WTaFe2 (Fm-3m) | EAM (force field) (remark: without LO-TO splitting) | highest optical phonon frequency at Γ: 242 1/cm
Ga2AlBAs4 (P3m1), -3% uniaxial strain along [1-100] | GFN1-xTB (tight binding) (remark: without LO-TO splitting) | highest optical phonon frequency at Γ: 598 1/cm
rocksalt indium nitride (Fm-3m, #225), ε_biax = +1.6% in the (001) plane | MACE-MPA-0 (machine-learned potential) (remark: without LO-TO splitting) | highest optical phonon frequency at Γ: 269 1/cm [observed: InN (F-43m): highest zone-centre phonon = 457 cm⁻¹ (film, Raman scattering)]
SiGe (Cm, #8) | Tersoff (force field) (remark: without LO-TO splitting) | highest optical phonon frequency at Γ: 511 1/cm [observed: Si0.5Ge0.5 (diamond-type random alloy, Fd-3m): highest zone-centre phonon = 490 cm⁻¹ (film, 300 K, Raman scattering)]
Al2CuCo (P4/mmm, #123) | DFT-PBEsol (remark: without LO-TO splitting) | highest optical phonon frequency at Γ: 363 1/cm
Al4Te2SeS (P3m1, #156) | PET-MAD-S 1.6+D3(BJ) (machine-learned potential) (remark: without LO-TO splitting) | highest optical phonon frequency at Γ: 453 1/cm
Ga4Se3S (P3m1) | PBE+D3(BJ) (remark: without LO-TO splitting) | highest optical phonon frequency at Γ: 333 1/cm [observed: Ga4Se3S (alloy, P-6m2): highest zone-centre phonon = 324.9 cm⁻¹ (300 K, Raman scattering)]
Sc5Al3N8 (R-3m) | SevenNet-l3i5+D3(BJ) (machine-learned potential) (remark: without LO-TO splitting) | highest optical phonon frequency at Γ: 809 1/cm
Ni2GeNb (Pmmn, #59) | MACE-MPA-0 (machine-learned potential) (remark: without LO-TO splitting) | highest optical phonon frequency at Γ: 282 1/cm
Ru9Nb2Ta (P4/mmm, #123) | PET-MAD-S 1.6 (machine-learned potential) (remark: without LO-TO splitting) | highest optical phonon frequency at Γ: 213 1/cm
RbCuTe (P4/nmm), -0.5% biaxial strain in the (001) plane | DFT-PBE (remark: without LO-TO splitting) | highest optical phonon frequency at Γ: 117 1/cm
Al3NO3 (R-3m), -1% uniaxial strain along [0001] | DFT-PBEsol (remark: without LO-TO splitting) | highest optical phonon frequency at Γ: 878 1/cm
LiCaP (P-62m) | DFT-PBEsol (remark: without LO-TO splitting) | highest optical phonon frequency at Γ: 399 1/cm
SiO2 (Pna21), +1.6% uniaxial strain along [001] | MACE-MPA-0 (machine-learned potential) (remark: without LO-TO splitting) | highest optical phonon frequency at Γ: 1162 1/cm [observed: unstrained SiO2 (rutile (stishovite), P42/mnm): highest zone-centre phonon = 967 cm⁻¹ (Raman scattering)]
MgLi4GeO4 (C2/m, #12) | MACE-MPA-0 (machine-learned potential) (remark: without LO-TO splitting) | highest optical phonon frequency at Γ: 557 1/cm
TiS2 (P-3m1), +1% biaxial strain in the (0001) plane | DFT (LDA) (remark: without LO-TO splitting) | highest optical phonon frequency at Γ: 377 1/cm